Q: What does r²SCAN give for rhombohedral Sn₂(CN₂)₃ (R3c)?
A: The magnetic moment per atom is 0.00 μB/atom.

Task: estimate the r2SCAN+rVV10 result for the (101) orthorhombic Y₂BeTe₄ surface (Pnma).
Answer: VBM depth below vacuum 5.47 eV

Task: estimate the GGA-PBEsol result for a dilute Cu solute in monoclinic HfZr₄N (C2/c).
Answer: solution energy of Cu 1.46 eV, E_sol(Cu) at the solubility limit 2.00 eV, volume change per Cu solute atom -8.4 Å3 and change in heat of solution ΔH_sol on going from the elemental reference to saturation 0.53 eV

Q: What does r²SCAN give for ScBeAlSiC3 (P63mc)?
A: The ΔH_f is -0.35 eV/atom.

Q: What does vdW-DF3-opt2 give for Ba2Pb4(OH)2S5 (C2)?
A: The ΔH_f is -1.24 eV/atom.

Q: What does r²SCAN give for cubic ordered Ga₁.₅Al₀.₅O₃ (Ia3̄)?
A: The volumetric mass density is 5.71 g/cm^3, the E_hull (compound itself excluded from the hull) is 37 meV/atom and the cohesive energy (E_coh) is 5.27 eV/atom.

Task: estimate the r²SCAN result for hexagonal Ca₆Cu₅AgBiP₅ (P6̄2m) (remark: without spin-orbit coupling).
Answer: calculated energy band gap 0.07 eV

Task: estimate the r2SCAN+rVV10 result for orthorhombic SrNb₂Se₄ (P2₁2₁2₁).
Answer: K_0 70 GPa

Q: What does r²SCAN give for hexagonal Ba₈Au₉Bi₉ (P6₃mc)?
A: The K_0 is 40 GPa.

Q: What does r2SCAN+rVV10 give for tetragonal Sc₂Pt₂SnTe (P4̄m2)?
A: The shear modulus μ is 55 GPa and the E is 143 GPa.

Q: What does DD-r2SCANH with spin-orbit coupling give for AgCu2VTe4 (P-42m)?
A: The DD-r2SCANH minimum direct gap minus fundamental gap is 0.25 eV.

Q: What does r2SCAN+U give for Na2CuV2O8 (P21) (remark: the magnetic order is undecided)?
A: The largest local moment is 0.77 μB, the magnetization is 0.07 T and the magnetic energy difference ΔE = E_other − E_FM (lowest-energy other order) is 0.0 meV per magnetic atom.

Q: What does r²SCAN give for RuIr3 (R-3m)?
A: The cell volume per atom is 14.0 A^3/atom.

Q: What does r2SCAN+U+rVV10 give for monoclinic CuCr₂O₆(OH)₂ (P2₁/c)?
A: The calculated smallest valence-to-conduction band separation at the same k-point is 1.97 eV.

Q: What does r²SCAN give for cubic LiNiAl₂ (Fm3̄m)?
A: The K_0 is 114 GPa.

Q: What does r²SCAN give for tetragonal CsCuZnTe₂ (I4̄m2) (remark: with spin-orbit coupling)?
A: The E_hull (compound itself excluded from the hull) is 31 meV/atom.

Task: estimate the the study of a defect (r2SCAN, against HSE06's band edges, with one trapped carrier's self-interaction removed) result for interstitial H in ilmenite-type MgGeO3 (R-3).
Answer: E_f(defect) at E_F = (E_V + E_C)/2 for the most favorable chemical potentials 0.95 eV

Task: estimate the r²SCAN result for hexagonal WCo (P6₃/mmc).
Answer: ΔH_f 0.14 eV/atom

Task: estimate the r2SCAN+rVV10 result for rhombohedral Tl₂YSb₄O₁₂Cl (R3̄).
Answer: volumetric mass density 6.34 g/cm^3, E_hull (compound itself excluded from the hull) 8 meV/atom and cohesive energy (E_coh) 4.60 eV/atom

Q: What does HSE give for YBiS3 (Pnma)?
A: The calculated energy band gap is 2.35 eV.

Task: estimate the r2SCAN+rVV10 result for rhombohedral Ca₂N (R3̄m).
Answer: cell volume per atom 23.7 A^3/atom
Experimentally, it has a volume of 24.02 Å³/atom (298 K, diffraction).

Q: What does r2SCAN+rVV10 give for tetragonal LiTmHfSe₄ (P4₁22)?
A: The cell volume per atom is 25.1 A^3/atom.

Task: estimate the r²SCAN result for tetragonal TaIr₃Pd₂ (P4mm).
Answer: magnetic moment per atom 0.00 μB/atom

Q: What does r2SCAN+rVV10 give for tetragonal Ti₂O₃S (P4/nmm)?
A: The cell volume per atom is 11.4 A^3/atom.